RaN4 (Pnma, orthorhombic) | DFT (r2SCAN) | total magnetic moment per atom: 0.00 μB/atom
BeCO3 (R-3c, rhombohedral) | DFT (r2SCAN) | total magnetic moment per atom: 0.00 μB/atom
ZnTi4C3 (P6_3/mmc, hexagonal) | DFT (r2SCAN) | total magnetic moment per atom: 0.00 μB/atom
MnTiSiO5 (C2/c) | r2SCAN+U | total magnetic moment per atom: 0.00 μB/atom
Bi2MgSr2 (Cmc2_1, orthorhombic) | r2SCAN+rVV10 | total magnetic moment per atom: 0.00 μB/atom
AlGaHgSiAs4 (I-4, tetragonal) | DFT (r2SCAN) | total magnetic moment per atom: 0.00 μB/atom
BiSc3Se6 (C2/m) | hybrid DFT (HSE06) | total magnetic moment per atom: 0.00 μB/atom
AlMgYB6 (Pmma, orthorhombic) | DFT (r2SCAN) | total magnetic moment per atom: 0.00 μB/atom
SnFeO3F (Amm2, orthorhombic) | r2SCAN+U | total magnetic moment per atom: 0.00 μB/atom
Cu2SeS (P4/nmm, tetragonal) | DFT (r2SCAN) | total magnetic moment per atom: 0.00 μB/atom
Bi2SnSb2 (R-3m, rhombohedral) | r2SCAN+rVV10 | total magnetic moment per atom: 0.00 μB/atom
VB2 (I4_1/amd, tetragonal) | DFT (r2SCAN) | total magnetic moment per atom: 0.00 μB/atom
Fe6Si2B (P-62m, hexagonal) | DFT (r2SCAN) | total magnetic moment per atom: 1.48 μB/atom
V2OsN6H6 (P6_3/mcm, hexagonal) | r2SCAN+rVV10 | total magnetic moment per atom: 0.00 μB/atom
PtO2 (Fd-3m, cubic) | DFT (r2SCAN) | total magnetic moment per atom: 0.00 μB/atom
Nb3GdO6 (P6_322, hexagonal) | DFT (r2SCAN) (remark: the magnetic order is undecided) | total magnetic moment per atom: 0.70 μB/atom
Ti6Ta2O (I4/mmm) | DFT (r2SCAN) | total magnetic moment per atom: 0.21 μB/atom
TaO5As (C2, monoclinic) | r2SCANh | total magnetic moment per atom: 0.00 μB/atom
Sb2O2ClF (P-1, triclinic) | rev-vdW-DF2 | total magnetic moment per atom: 0.00 μB/atom
MgY6C3S4 (R-3m, rhombohedral) | hybrid DFT (HSE06) | total magnetic moment per atom: 0.00 μB/atom
Ta3BiO9 (Pc, monoclinic) | hybrid DFT (HSE06) | total magnetic moment per atom: 0.00 μB/atom
VTiO4 (Aem2, orthorhombic) | DFT (r2SCAN) (remark: the magnetic order is undecided) | total magnetic moment per atom: 0.17 μB/atom
Be2Zr5ScB10 (P2/m, monoclinic) | DFT (r2SCAN) | total magnetic moment per atom: 0.00 μB/atom
NbMoO2F6 (C2) | r2SCAN+U+rVV10 | total magnetic moment per atom: 0.00 μB/atom
cubic FeBaO3 (Pm-3m, cubic) | DFT (r2SCAN) | total magnetic moment per atom: 0.80 μB/atom; vs observed: saturation moment per atom = 0.7 μB (cubic perovskite, powder, in a saturating field, magnetisation)
MgGa2GeSb4 (I-4) | DFT (r2SCAN) | total magnetic moment per atom: 0.00 μB/atom
VZnN2 (I-42d, tetragonal) | DFT (r2SCAN) | total magnetic moment per atom: 0.25 μB/atom
AlLaSrO4 (I4mm, tetragonal) | hybrid DFT (HSE06) | total magnetic moment per atom: 0.00 μB/atom
W2PtZnS8 (P4_2/mcm, tetragonal) | HSE06+D3 | total magnetic moment per atom: 0.00 μB/atom
Ga4ZnON4 (Cmc2_1, orthorhombic) | DFT (r2SCAN) | total magnetic moment per atom: 0.00 μB/atom
Zr24CrAl3N32 (P-3m1, trigonal) | DFT (r2SCAN) (remark: the magnetic order is undecided) | total magnetic moment per atom: 0.04 μB/atom
ThY2Ge4Si8O4 (R-3m, rhombohedral) | DFT (r2SCAN) | total magnetic moment per atom: 0.00 μB/atom